zinc germanium nitride (ZnGeN2) (P-6m2) by PBE+D3(BJ) (remark: doubtful) → D(EF) 0.418 states/eV per atom
indium aluminum nitride (InAl5N6) (P3m1), -1.6% biaxial strain in the (0001) plane by DFT-LDA → a 3.101 Å, lattice parameter c 15.49 Å, density 4.296 g/cm³, average nearest-neighbour interatomic distance 1.889 Å, min. Al–1NN distance 1.858 Å, longest Al bond length in the first coordination shell 1.890 Å
Mo2GeSi3 (Amm2), on the lattice of Ta2GeSi3 by DFT (PBE) → calculated Eg 0.00 eV
CuPt-ordered InAlP2, -3.6% biaxial strain in the (0001) plane, other dimensions held by HSE06@PBE → calculated minimum vertical band gap 2.617 eV; vs experiment: In0.5Al0.5P (zincblende random alloy, F-43m): smallest direct gap 2.6 eV (film, low-temperature optical absorption)
PtV2P2Br2 (C2/m), +2% uniaxial strain along [100] by SevenNet-l3i5 (machine-learned potential) → energy difference ΔE with respect to the unstrained lattice 1.742 meV/atom, σ (uniaxial, tension positive) 1.424 GPa
titania-B by GFN1-xTB (tight binding) → volume 10.6 Å^3/atom; vs experiment: TiO2 (P42/mnm): volume 10.40 Å³/atom (diffraction)
intermetallic Fe4PtNi3 (C2/m), +2% biaxial strain in the (001) plane by EAM (force field) → energy difference ΔE with respect to the unstrained lattice 8.349 meV/atom, average in-plane normal stress (+ tensile, − compressive) 5.475 GPa
In3P2As (Imm2) by PBE+D4 → transverse acoustic velocity vT in polycrystalline form 2.417 km s⁻¹, Debye characteristic temperature from elastic data 268.7 K
CZTSe (Cu2ZnSnSe4) (Aem2) by DFT (PBE) → density 5.369 g/cm³, average nearest-neighbour interatomic distance 2.449 Å, a 8.213 Å, unit cell dimension b 8.191 Å, lattice parameter c 11.53 Å; vs experiment: Cu2ZnSnSe4 (I-4): density 5.67 g/cm³
Ge3C (P-6m2) by DFT (PBEsol) → wavenumber of the lowest-lying optical phonon at the Brillouin zone centre (negative if imaginary) 48.25 cm^-1
tantalum niobium molybdenum carbide (Ta2Nb3MoC6) (P3m1), -2% biaxial strain in the (11-20) plane by DFT (PBEsol) → volume 10.5 Å^3/atom
cobalt nickel silicide (CoNiSi4) (R-3m), +0.75% uniaxial strain along [11-20] by GFN1-xTB (tight binding) → volume 14.2 Å^3/atom
titanium platinum selenide (TiPtSe4) (P2/m) by DFT (PBE) (remark: doubtful: it includes the strain energy of another functional's geometry) → heat of formation -0.65 eV/atom
intermetallic RhCo (P-6m2), +2.4% biaxial strain in the (10-10) plane by DFT (PBEsol) → volume 12.7 Å^3/atom
lead tin oxide (PbSnO2), atomically thin sheet, +2% uniaxial strain in its plane, at right angles to a shortest lattice vector, other dimensions held by WC → calculated Eg 2.40 eV
GaBAs2 (R3m), on the lattice of GaBP2 by PBEsol+SOC → calculated Eg 0.00 eV